{"formula": "LiNa₂AsSe₄", "sg": "I4̄", "xc": "LDA", "calculated band gap [eV]": 0.46}
{"formula": "GeSi₃C₃Sn", "sg": "Amm2", "xc": "HISS", "remark": "without LO-TO splitting", "highest optical phonon frequency at Γ [1/cm]": 796}
{"formula": "BiCu₂In", "sg": "Pm", "case": "at p = 8 GPa", "xc": "r2SCAN", "remark": "without LO-TO splitting", "highest optical phonon frequency at Γ [1/cm]": 215}
{"formula": "NiMg₂", "sg": "I4/mcm", "xc": "HSE06", "remark": "doubtful", "DOS within ~0.2 eV of EF [states/eV per atom]": 0.221}
{"formula": "Bi₅SbWO₁₂", "sg": "P1", "case": "biaxial ε∥ = +3%, (010) plane", "xc": "CHGNet 0.3.0 (machine-learned potential)", "strain energy [meV per atom]": 7.388, "average in-plane stress (tensile positive) [GPa]": 2.571}
{"formula": "Cd2Zn2S3Te", "sg": "R3m", "case": "-3% biaxial strain in the (0001) plane", "xc": "PBEsol", "calculated band gap [eV]": 0.00}
{"formula": "Al₂CaS₄", "sg": "P4̄2m", "xc": "MACE-MPA-0 (machine-learned potential)", "ΔHf [eV atom⁻¹]": -1.30}
{"formula": "AlNbMn", "sg": "P6₃/mmc", "xc": "r2SCAN", "net magnetization [μB per atom]": 0.89}
{"formula": "ZnAu₂Sc₂In₃", "sg": "P4̄m2", "xc": "PBEsol", "remark": "without LO-TO splitting", "highest optical phonon frequency at Γ [1/cm]": 223}
{"formula": "Cd5STe4", "sg": "Imm2", "xc": "r2SCAN", "remark": "without LO-TO splitting", "highest optical phonon frequency at Γ [1/cm]": 258}
{"formula": "MoGe2C3", "sg": "P3m1", "case": "on the lattice of MoSi2C3", "xc": "HSE06", "lowest ω_opt(Γ) (< 0 if imaginary) [1/cm]": 91.95}
{"formula": "Pt₂La₂O₃N", "sg": "Fmmm", "xc": "HSE06", "calculated band gap [eV]": 0.00}
{"formula": "Ga₂RhSc₃", "sg": "P4/mmm", "xc": "PET-OMat-S (machine-learned potential)", "remark": "doubtful: it relaxed to a cell whose proportions differ from the given one's by over 8%", "elastic stiffness c44 [GPa]": 65.60, "isotropic Poisson ratio (VRH)": 0.329, "longitudinal sound velocity vl (polycrystalline) [km s⁻¹]": 4.914, "polycrystalline transverse sound velocity [km s⁻¹]": 2.483, "Debye characteristic temperature from elastic data [K]": 314.2}
{"formula": "Pd₈Pt₂NbTa", "sg": "C2/m", "case": "uniaxial strain ∥ [100]: +3%", "xc": "r2SCAN", "lowest ω_opt(Γ) (< 0 if imaginary) [1/cm]": 49.90}
{"formula": "MgZnO2", "sg": "P-6m2", "case": "at 4.5 GPa", "xc": "HSE06@PBE", "calculated min. direct gap [eV]": 3.971, "lab value": "MgZnO2 (alloy, P63mc): band gap 4.5 eV (film)"}
{"formula": "ScZn₂LiO₄", "sg": "I4̄2m", "xc": "MACE-MPA-0 (machine-learned potential)", "lowest ω_opt(Γ) (< 0 if imaginary) [1/cm]": 140.9}
{"formula": "Pt₂FeMn", "sg": "I4̄m2", "xc": "HSE06", "remark": "without LO-TO splitting", "highest optical phonon frequency at Γ [1/cm]": 227}
{"formula": "HfSi", "sg": "Cmcm", "xc": "rSCAN", "DOS within ~0.2 eV of EF [states/eV per atom]": 0.244, "mean magnitude of the group velocity on the Fermi surface [10⁵ m/s]": 5.516}
{"formula": "AuRb₅I₄", "sg": "I4/mmm", "xc": "r2SCAN", "lowest ω_opt(Γ) (< 0 if imaginary) [1/cm]": 13.73, "average high-frequency dielectric constant": 2.795, "polarization-averaged long-wavelength refractive index": 1.672, "Δn (ne − no)": -0.006}
{"formula": "AlGa₂In₂As₅", "sg": "I4̄m2", "xc": "HISS", "calculated band gap [eV]": 1.54}
{"formula": "SnCoFe₂", "sg": "F4̄3m", "xc": "AM05", "mean atomic volume [Å³ per atom]": 12.7}
{"formula": "delafossite AlCuO₂", "sg": "R3̄m", "case": "uniaxial strain ∥ [112̄0]: +1.6%", "xc": "PBEsol", "remark": "without LO-TO splitting", "highest optical phonon frequency at Γ [1/cm]": 749, "lab value": "unstrained AlCuO2 (delafossite 3R, R-3m): highest zone-centre phonon 773 cm⁻¹ (powder, 300 K, Raman spectroscopy)"}
{"formula": "CuScSSe", "sg": "P3m1", "xc": "PET-OMat-S+D3(BJ) (machine-learned potential)", "mean atomic volume [Å³ per atom]": 19.2}
{"formula": "B₄PAsSb₂", "sg": "I4̄2m", "case": "biaxial ε∥ = +3%, (001) plane", "xc": "HSE06", "calculated min. direct gap [eV]": 1.149}
{"formula": "CuAgAu₂", "sg": "Immm", "xc": "BEEF-vdW", "DOS within ~0.2 eV of EF [states/eV per atom]": 0.295, "mean magnitude of the group velocity on the Fermi surface [10⁵ m/s]": 10.64, "direction-averaged Drude plasma frequency [eV]": 8.311, "(ρλ)_avg over directions [10⁻¹⁶ Ω m²]": 8.978}
{"formula": "AgKC₂", "sg": "P4/mmm", "case": "(110) plane strained biaxially by -2.25%, remaining dimensions unchanged", "xc": "PET-OMat-S (machine-learned potential)", "strain energy [meV per atom]": 13.42, "average in-plane stress (tensile positive) [GPa]": -4.082}
{"formula": "Pb2TiNbO6", "sg": "P4/mmm", "case": "+1% biaxial strain in the (001) plane", "xc": "HSE06", "remark": "without LO-TO splitting", "highest optical phonon frequency at Γ [1/cm]": 627}
{"formula": "Pd₃Nb₂Ta", "sg": "P4/mmm", "xc": "PBEsol", "DOS within ~0.2 eV of EF [states/eV per atom]": 0.808, "Hill shear modulus [GPa]": 89.45, "Hill-averaged Young's modulus [GPa]": 236.1, "elastic stiffness c11 [GPa]": 396.9, "elastic stiffness c12 [GPa]": 97.31, "elastic stiffness c13 [GPa]": 155.8}
{"formula": "Sc₂RbCl₇", "sg": "Cmmm", "case": "biaxial ε∥ = +1.5%, (001) plane", "xc": "r2SCAN", "static dielectric constant κ": 17.1}
{"formula": "GaAlInB2N5", "sg": "Cm", "xc": "MACE-MPA-0 (machine-learned potential)", "mean atomic volume [Å³ per atom]": 9.6}
{"formula": "Na₂S₂O₅", "sg": "P2₁/m", "xc": "PBEsol", "ρ [g cm⁻³]": 2.487, "mean nearest-neighbour distance [Å]": 1.696, "unit cell dimension a [Å]": 6.390, "unit-cell parameter b [Å]": 5.698, "cell parameter along the c axis [Å]": 7.124, "cell angle beta (conventional cell) [degrees]": 101.9}
{"formula": "Hg₂CdMgS₄", "sg": "P3m1", "xc": "PET-OMAD-S+D3(BJ) (machine-learned potential)", "mean atomic volume [Å³ per atom]": 23.7}